DFT results

We ran r²SCAN on FeNi2O3 in P-3m1 and found that its average DOS within approximately ±0.2 eV of the Fermi level is 0.493 states/eV per atom, its spin polarisation in the vicinity of the Fermi level is -100 % and its maximum site-projected spin moment is 3.745 μ_B.
We ran PBEsol on Ta2HfC3 in Immm and found that its formation energy is -0.81 eV per atom.
When MgZnTe2 in P3m1 (+0.8% biaxial strain in the (0001) plane) is calculated with PBEsol, the lowest zone-center optical phonon frequency (negative if imaginary) is 34.30 cm-1.
We ran PBEsol on Co3CdN in Pm-3m and found that its volume is 10.8 Å3/atom. Measurements on it find a volume of 11.34 Å³/atom (diffraction).
When SiSn in Pmma (-1% uniaxial strain along [010]) is calculated with LDA, the unit-cell parameter a is 4.149 Å, the lattice parameter b is 4.179 Å, the c is 6.005 Å, the calculated density is 4.683 g cm⁻³, the mean NN distance is 2.492 Å and the distance from silicon to the closest atom in its first coordination shell is 2.417 Å.
We ran PET-MAD-S 1.6+D3(BJ) (machine-learned potential) on AgSbF2Br2 in Pmn2_1 (remark: doubtful: it relaxed to a cell whose proportions differ from the given one's by over 8%) and found that its formation energy is -1.42 eV per atom.
We ran mBJ on gamma-Li3AsO4 ((001) in-plane biaxial strain of +1.5%) (remark: doubtful: the differences between the cells may be largely numerical noise or rounding) and found that its m_e* is 0.82 m_0.
When ordered Ge0.5Si2.5N4 in Pm (uniaxial strain ε = -1.2% along [001]) is calculated with HSE06@PBE, the theoretical energy gap is 5.59 eV.